Calculated properties

Zn6In2N (Fm-3m) was studied in HSE06, where its calculated Eg equals 0.00 eV. Within LDA, RbCsSc2Se4 (P-6m2) is found to have a calculated Eg of 1.23 eV. Within HSE06, InGa₂Al₂N₅ (indium gallium aluminum nitride) (No. 160) is found to have a calculated Eg of 2.15 eV. LaInAl (P63/mmc) was studied in HSE06 (remark: doubtful: it relaxed to a cell whose proportions differ from the given one's by over 8%), where its calculated Eg equals 0.00 eV. Within r²SCAN, intermetallic V₄AlMo₃ (No. 69) is found to have a calculated Eg of 0.00 eV. GdNbO₄ (gadolinium niobium oxide) (No. 141) was studied in HSE06, where its calculated Eg equals 5.67 eV. Experiment gives GdNbO4 (monoclinic fergusonite, C2/c) a band gap of 4.93 eV (powder, UV-vis diffuse reflectance). Within r²SCAN+D3(BJ), Hf2 Nb1 S4 Se4 Ta1 (No. 12) is found to have a calculated Eg of 0.00 eV. Al2BAs3 (P3m1) was studied in PBEsol+D3, where its calculated Eg equals 0.43 eV. Within HSE12s, intermetallic Lu₃Pd₆AgAu₂ (No. 12) is found to have a calculated Eg of 0.00 eV. Within HSE06, perovskite YRuO₃ ((010) plane strained biaxially by +2.4%) (remark: doubtful) is found to have a calculated Eg of 1.49 eV. Experiment gives unstrained YRuO3 (Pnma) a band gap of 0.07 eV (temperature dependence of resistivity). ZrMoN₂ (zirconium molybdenum nitride) (No. 38) was studied in mTASK, where its calculated Eg equals 0.00 eV. Within PBE0, As1 N1 O1 (No. 9) is found to have a calculated Eg of 5.03 eV. Within B1WC, Sc₅AuS₈ (scandium gold sulfide) (No. 216) (keeping the Sc₅AgS₈ lattice) is found to have a calculated Eg of 1.92 eV. C1 P1 Sc2 (No. 166) was studied in PBEsol, where its calculated Eg equals 0.00 eV. intermetallic Pd₂Cu (No. 139) was studied in HSE06, where its calculated Eg equals 0.00 eV. Within OFR2, AlB2-type MnB₂ (shear strain of +1.12% between the [0001] and [112̄0] directions) is found to have a calculated Eg of 0.00 eV. Measurements on unstrained MnB2 (P6/mmm) find a band gap of 0 eV (a metal, no gap). Within HSE06, B1 Ni4 P1 (No. 123) is found to have a calculated Eg of 0.00 eV. BiInS2 (R3m) was studied in WC, where its calculated Eg equals 0.43 eV. GdGa₃O₆ (gadolinium gallium oxide) (No. 146) (+2.4% strain along [0001], no Poisson relaxation) was studied in PBEsol, where its calculated Eg equals 2.49 eV. Within HSE06, CdHg₂Zn₂Se₅ (cadmium mercury zinc selenide) (No. 44) is found to have a calculated Eg of 0.87 eV. Within vdW-DF3-opt2, intermetallic CaScCu₂Pb₂ (No. 164) ((0001) plane strained biaxially by +0.5%) is found to have a calculated Eg of 0.00 eV. Within r²SCAN-L, intermetallic WPt₂Ni (No. 123) is found to have a calculated Eg of 0.00 eV. InAl3P2As2 (R3m) (+1% biaxial strain in the (0001) plane) was studied in r²SCAN, where its calculated Eg equals 1.72 eV. ordered AgBr₀.₅Cl₁.₅ (No. 6) was studied in TPSS, where its calculated Eg equals 0.00 eV.